Computed values

CuMnBr4 in P-1
functional: r2SCAN+U+rVV10
formation energy: -0.76 eV per atom

LaPt2Al2 in P4/nmm
functional: r²SCAN
formation energy: -1.19 eV per atom

K₂NaInBi₂ in Ibam, No. 72
functional: r2SCAN+rVV10
formation energy: -0.52 eV per atom

Mg₂MnH₇ in Fmm2, No. 42
functional: r²SCAN
formation energy: -0.20 eV per atom

RbLaIrO₆ in F4̄3m, No. 216
functional: PBE
formation energy: -1.47 eV per atom

kagome Fe₃Sn₂
functional: PBE
formation energy: 0.01 eV per atom

Ba3Co3O8 in C2/c
functional: r2SCAN+U
formation energy: -1.99 eV per atom

Li3BN2 in P42/mnm
functional: r2SCANh
formation energy: -0.96 eV per atom
observed: formation enthalpy -534.5 kJ/mol (high-temperature oxide melt drop solution calorimetry)